DFT results

Hg3Se4Tl2 (C2/c), neutral Tl vacancy, periodic cell with 36 atoms by DFT-HSE06 (remark: doubtful: a missing or small moment may come from starting with too little spin, or none) -> theoretical widest gap near the Fermi level 1.827 eV, theoretical gap between filled and empty levels 0.000 eV; vs experimental value: undoped Hg3Se4Tl2 (C2/c): optical gap 1.57 eV (at an unstated temperature)
Ca2I6Pb (P-31m), ultrathin sheet, 3-layer by HSE06+D3 -> electron affinity 2.80 eV
Ga3PtZr2 (P6_3/mmc), neutral Zr vacancy, pure-element reservoirs, 36-atom supercell by PET-OMat-S (machine-learned potential) -> formation energy 2.02 eV
Ti2VC3 (I4/mmm), N substituting for C (next to 5 Ti and 1 V), 16.7% N by DFT-PBEsol -> density of states within about 0.4 eV of the Fermi level 0.390 states/eV per atom
CuFeSb, (11-20) film, about 8 Å thick, with Pd for the outermost Cu by DFT-r2SCAN -> theoretical band gap 0.00 eV
Pt3Si4Zr2 (Cmce), (110) surface, film thickness 10.1 Å by DFT-HSE06 -> work function 4.57 eV
Y3GaO (Pm-3m), neutral Ga-on-Y antisite, 40-atom cell by DFT-PBEsol -> density of states within about 0.4 eV of the Fermi level 0.545 states/eV per atom
CrIr3 (Pm-3m) by DFT-PBEsol -> formation energy -0.21 eV/atom
Ge3Pt4SiTa4 (Pm) by HISS+SOC -> theoretical band gap 0.00 eV
La2CoMnO6 (R-3), (11-20) surface, 5.5 Å film by DFT-HSE06 -> electron affinity 4.70 eV
CaPtGa (P-6m2), (11-20) surface, 8.6 Å film by MS-PBEl -> work function 3.58 eV
NiRh2Zn3 (P-3m1), (10-10) surface, film thickness 3.6 Å by MACE-MPA-0 (machine-learned potential) -> surface energy 1.63 J/m2
Ag2AlBaSe4 (I222), neutral Al vacancy, periodic cell with 32 atoms by r²SCAN+D3(BJ)-ATM -> density of states within about 0.4 eV of the Fermi level 0.294 states/eV per atom
Sr4Ag (I4/m), (101) surface, 11.2 Å film by DFT-HSE06 -> theoretical band gap 0.00 eV
EuPd3 (Pm-3m), (111) surface, film thickness 9.5 Å by DFT-PBEsol -> density of states within about 0.2 eV of the Fermi level 2.747 states/eV per atom, spin polarisation near the Fermi level 77.41 %, largest spin moment on one atom 6.633 μB
C2CrN2Ti3 (P4mm), substitutional P on the C site (next to 1 Cr and 5 Ti), 1 in every 8 substituted by DFT-PBEsol -> lattice constant a 3.024 Å, lattice constant c 8.468 Å, mean distance from the doped site to its 6 nearest neighbours 2.262 Å, change in volume per atom 3.375 %
Rb2Zn3S4 (Ibam) by r²SCAN-L -> theoretical widest gap near the Fermi level 2.945 eV, theoretical gap between filled and empty levels 2.945 eV
Cu2HfPd5 (I4/mmm), (100) surface, film thickness 10.0 Å by r²SCAN+SOC (remark: doubtful: it includes the strain energy of another functional's geometry) -> surface energy 1.86 J/m2
HfMoO16Zr6 (I222) by DFT (LDA) -> net magnetic moment 0.08 μB/atom
Hf3Ge (P1), neutral Hf interstitial, 32-atom cell by DFT-HSE06 -> density of states within about 0.4 eV of the Fermi level 0.530 states/eV per atom
CdO6Sc2Sn (R3), neutral Sn-on-Cd antisite defect, periodic cell with 40 atoms by DFT-r2SCAN -> theoretical widest gap near the Fermi level 1.920 eV, theoretical gap between filled and empty levels 1.789 eV
CoTi2Se4 (C2/m), (110) surface, 10.0 Å film by optB88-vdW -> density of states within about 0.2 eV of the Fermi level 0.585 states/eV per atom, spin polarisation near the Fermi level -24.59 %, largest spin moment on one atom 0.829 μB
SrAg4Ge2 (P2/m), neutral O interstitial, 28-atom cell, from the pure elements by DFT-HSE06 (remark: doubtful: it includes the strain energy of another functional's geometry) -> formation energy -1.34 eV
AgF6Ti (P-1), neutral Ag vacancy, periodic cell with 32 atoms by DFT-PBEsol -> net spin moment of the cell 1 μB, largest spin moment on one atom 0.268 μB